Formula  Symmetry  System  Theory  Remark  Result  measured
trigonal GeSiCSn  P3m1  +1.2% uniaxial deformation along [0001]  LDA  -  near-Fermi-level density of states (DOS, window half-width ≈ 0.2 eV) 0.076 states/eV per atom  -
PbO  Pmn21  -  rev-vdW-DF2  doubtful  average volume per atom 19.1 Å³/atom  PbO (P4/nmm): volume 19.67 Å³/atom (182 K, diffraction)
ScBiSe2Te  -  ultrathin sheet  revPBE  -  ionization potential 5.75 eV  -
Sn2Ge2P2IBr  -  ultrathin sheet, -1.5% in-plane biaxial strain  HSE06  -  calculated band-gap energy 1.22 eV  -
hexagonal YSeH  P-6m2  +0.5% isotropic strain within the (0001) plane  GW (G₀W₀@LDA)  -  calculated Eg^dir 2.865 eV  -
tetragonal rutile tin dioxide  -  +3% uniaxial deformation along [001]  PBEsol  -  average lateral strain -1.079 %  -
rhombohedral AlInO3  R3m  -  PBE  -  static dielectric constant ε0 10.6  -
hexagonal ZnHgS2  P63mc  -  Stillinger-Weber (force field)  -  average volume per atom 22.3 Å³/atom  -
monoclinic NiCoPd2O4  P2/m  ε = -4.5% along [001], all other strain components zero  PBEsol  -  near-Fermi-level density of states (DOS, window half-width ≈ 0.2 eV) 0.500 states/eV per atom; spin polarization near the Fermi level 56.27 %; largest on-site spin moment 0.601 μB; total energy per atom referenced to zero strain 37.67 meV per atom; uniaxial stress (tension positive) -26.91 GPa  -
hexagonal GaPtMn  P63/mmc  -  PBEsol  -  near-Fermi-level density of states (DOS, window half-width ≈ 0.2 eV) 0.576 states/eV per atom; spin polarization near the Fermi level -30.84 %; largest on-site spin moment 3.267 μB  -
SnGeSi2O8  P3  -  WC  -  calculated Eg^dir 3.540 eV  -
rock-salt NbC  Fm-3m  at 1.5 GPa  PET-MAD-S 1.6 (machine-learned potential)  -  average volume per atom 11.3 Å³/atom  NbC (Fm-3m) at ambient pressure: volume 11.16 Å³/atom (diffraction)